First-principles data

In experiments on unstrained InVO4 (Cmcm), the volume is 13.53 Å³/atom (diffraction). InVO4 (Cmcm) (+1% biaxial strain in the (001) plane) was studied in PBEsol, where its mean atomic volume equals 13.7 Å3/atom.
Within HSE06, SrCaFeN2 (C2/m) (-2.25% uniaxial strain along [100]) is found to have a mean atomic volume of 17.8 Å3/atom.
GaK₃H₂F₄ (C2/m, No. 12) was studied in PET-MAD-S 1.6 (machine-learned potential), where its mean atomic volume equals 15.9 Å3/atom.
Sc₂PSb (P6₃/mmc, No. 194) was studied in r²SCAN, where its mean atomic volume equals 22.0 Å3/atom.
W₃Se₂Te₄ (P-6m2, No. 187) (-1% biaxial strain in the (0001) plane) was studied in r²SCAN+rVV10, where its mean atomic volume equals 24.4 Å3/atom.
Within PET-OMat-S (machine-learned potential), AgRu₂Co (P4/mmm, No. 123) is found to have a mean atomic volume of 14.0 Å3/atom.
Within GAM, GaLiGeSe₄ (I-4, No. 82) is found to have a mean atomic volume of 27.0 Å3/atom.
IrPb₆O (P-31m, No. 162) was studied in r²SCAN+rVV10, where its mean atomic volume equals 26.0 Å3/atom.